CrCo2 (Cm) / PBEsol / volume per atom: 10 A^3/atom
BiNi6Cr (P4/mmm) / MVS / magnetic moment per atom: 0.4 μB/atom
Co2P (I4/mmm) / HSE06 / bulk modulus B0: 258 GPa
C28H26N4S4 (P-1), at 3 GPa / r²SCAN+D3(BJ) (remark: without LO-TO splitting) / highest-frequency Γ mode without LO–TO splitting: 3143 cm^-1
CuAgNi6 (C2/m) / PBEsol / N(E) within ~0.2 eV of EF: 1.315 states/eV per atom / near-EF spin polarization: -69.65 % / maximum local spin moment: 0.545 μB
ZnCu2Ni6 (Fmmm) / LDA+SOC / N(E) within ~0.2 eV of EF: 1.392 states/eV per atom / maximum local spin moment: 0.287 μB / largest orbital moment magnitude on any atom: 0.034 μB
Pt3Fe2Mn2 (Imm2) / PBEsol+DMFT / largest screened d-shell local moment in the paramagnetic phase: 2.141 μB / instantaneous d-shell moment (maximum over sites): 2.851 μB
Ag2CuAu9 (Cmmm), at 16 GPa / PBEsol / volume per atom: 15 A^3/atom
La2S2HF (P-6m2) / r2SCAN / hole effective mass mh* harmonically averaged over directions: 1.043 m0 / polycrystalline shear modulus in the Voigt-Reuss-Hill approximation: 50.36 GPa / Young's modulus (Voigt–Reuss–Hill average): 126.9 GPa / C11: 176.7 GPa / C12: 75.60 GPa
SnBa2Te3 (P-3m1) / LDA / bulk modulus B0: 43 GPa
NiCo2Mn (I-4m2) / r2SCAN / ρ_calc: 8.358 g/cm3 / mean distance to the closest neighbouring atom: 2.512 Å / a-axis lattice constant: 3.552 Å / unit-cell edge length c: 7.291 Å / avg. NN distance at the Mn site (12 neighbors): 2.534 Å
Ni7GeSi6 (P4/mmm) / r2SCAN / theoretical band gap: 0.0 eV
Al2Ir3Nb (P4/mmm) / PBEsol / N(E) within ~0.2 eV of EF: 0.284 states/eV per atom / polycrystalline shear modulus in the Voigt-Reuss-Hill approximation: 141.7 GPa / Young's modulus (Voigt–Reuss–Hill average): 360.0 GPa / C11: 457.9 GPa / C12: 139.0 GPa / C13: 188.2 GPa
InGaAl4N2P4 (Cm) / SCAN+rVV10 (remark: doubtful: it includes the strain energy of another functional's geometry) / heat of formation: -0.7 eV atom⁻¹
AlGaIn4As6 (Cm), +0.8% biaxial strain in the (001) plane / PBEsol / E(ε) − E(0): 1.153 meV/atom / average of the two in-plane principal stresses (tension taken as positive): 0.919 GPa
Mo3ZrS6Te2 (P3m1) / HSE06+D3(BJ) / theoretical band gap: 0.0 eV
Cs2SiH6 (Fm-3m) / LDA / lowest optical phonon frequency at Γ (imaginary shown as negative): 77.00 cm^-1 / average high-frequency dielectric constant: 3.553 / n_avg (long-wavelength limit, mean over directions): 1.885 / ne − no: 0.000
In4Ga3P6Sb (R3m) / PBEsol / heat of formation: -0.2 eV atom⁻¹
C2Cl16Si6 (P-1), at 3 GPa / HSE06+D3(BJ) / lowest optical phonon frequency at Γ (imaginary shown as negative): 39.28 cm^-1
Ti4SiC3 (P63/mmc) / r2SCAN / ρ_calc: 4.580 g/cm3 / mean distance to the closest neighbouring atom: 2.185 Å / a-axis lattice constant: 3.075 Å / unit-cell edge length c: 22.63 Å / avg. NN distance at the Si site (12 neighbors): 2.885 Å; vs expt.: density 4.59 g/cm³ (theoretical density from lattice parameters), a = 3.07, c = 22.6 Å
PdHf5 (Cmmm), +0.5% uniaxial strain along [100] / r2SCAN / volume per atom: 21 A^3/atom
ordered W0.75Mo0.25O3 (I4mm), +2.4% uniaxial strain along [100] / PBEsol / theoretical direct gap Eg,dir: 0.335 eV
Ni2RuWGe2 (P4mm) / HSE06 / volume per atom: 13 A^3/atom
GaYN2 (P-3m1) / LDA (remark: doubtful: the gap is so narrow that the bands may be inverted) / electron effective mass m*: 0.23 m0
TiSe2 (R-3m), +2.4% biaxial strain in the (0001) plane / HSE06+D3(BJ) (remark: doubtful) / theoretical direct gap Eg,dir: 0.774 eV; vs expt.: TiSe2 (P-3c1): band gap 0.15 eV (film, 1 layer, 10 K, ARPES)
Al2Fe3Ge (P-3m1) / LDA / C13: 113.6 GPa / C33: 418.4 GPa / C44: 110.7 GPa / maximum local spin moment: 0.302 μB / Poisson's ratio (Hill): 0.259 / isotropic aggregate VP: 7.215 km s⁻¹
ordered In0.2Al0.8As0.8Sb0.2 (R3m), +1% biaxial strain in the (0001) plane, other dimensions held / MACE-MPA-0 (machine-learned potential) / E(ε) − E(0): 2.338 meV/atom / average of the two in-plane principal stresses (tension taken as positive): 1.421 GPa
Lu6CN2 (C2/m) / HSE06 / heat of formation: -0.9 eV atom⁻¹
MgTiRh4Zn2 (P4/mmm), +2.4% shear strain between [100] and [001] / HSE06 / N(E) within ~0.2 eV of EF: 0.292 states/eV per atom
CaSr2I6 (C2/m) / TASK / theoretical direct gap Eg,dir: 5.527 eV
Mn2ScGe4 (I4/mmm) / r²SCAN+rVV10 / volume per atom: 16 A^3/atom
Zr2OsSi2 (C2/m), on the lattice of Zr2FeSi2 / vdW-DF3-opt1 / N(E) within ~0.2 eV of EF: 0.455 states/eV per atom